Calculated properties

formula, symmetry, method, average volume per atom [A^3/atom], experimental value
RbLuMgF6, F-43m, r2SCAN+rVV10, 16, -
potassium tetrafluoroferrate(III), Cmcm, r2SCAN+U, 15, KFeF4 (Pmn21): volume = 15.11 Å³/atom (diffraction)
Cu5Fe3S6Cl2, P-4m2, DFT-r2SCAN, 18, -
Pb2PtI6, P21/c, r2SCAN+rVV10, 36, -
Rb2PtC4, P-3m1, r2SCAN+rVV10, 27, -
NaBe2(BO3)F2, R32, DFT-HSE06, 11, NaBe2(BO3)F2 (C2): volume = 10.66 Å³/atom (diffraction)
K2PtAs2, Cmcm, DFT-r2SCAN, 27, -
IrSeI, Pnma, rev-vdW-DF2, 24, -
Fe5Si3, Cmcm, DFT-r2SCAN, 11, Fe5Si3 (P63/mcm): volume = 11.58 Å³/atom (diffraction)
YUPb6, P4/mmm, DFT-r2SCAN, 29, -
AgPN2, I-42d, DFT-r2SCAN, 11, -
Mg2HgF6, Pmn21, DFT-r2SCAN, 12, -
Co4Cr16O39, Pmm2, r2SCAN+U, 10, -
Pb2Sb4Te2Se3, R-3m, DFT-PBE, 31, -
K2Cd(N3)4, C2/m, DFT-r2SCAN, 16, -
YBeB4, Cmmm, DFT-r2SCAN, 9, -
CaZn2, I41/amd, DFT-r2SCAN, 22, -
Ba3Al2Si2, Immm, DFT-PBE, 32, volume = 29.86 Å³/atom (diffraction)
double perovskite Sr2NiOsO6, I4/m, DFT-r2SCAN, 12, -
HfNbF3, Pmmm, DFT-r2SCAN, 20, -
CaLa3Co3C3, Pmmm, DFT-r2SCAN, 20, -
Cr2MnB4, Immm, DFT-r2SCAN, 8, -
FeTh2S5, C2/c, r2SCAN+rVV10, 21, -
RbMn2AsO, I4mm, DFT-r2SCAN, 21, -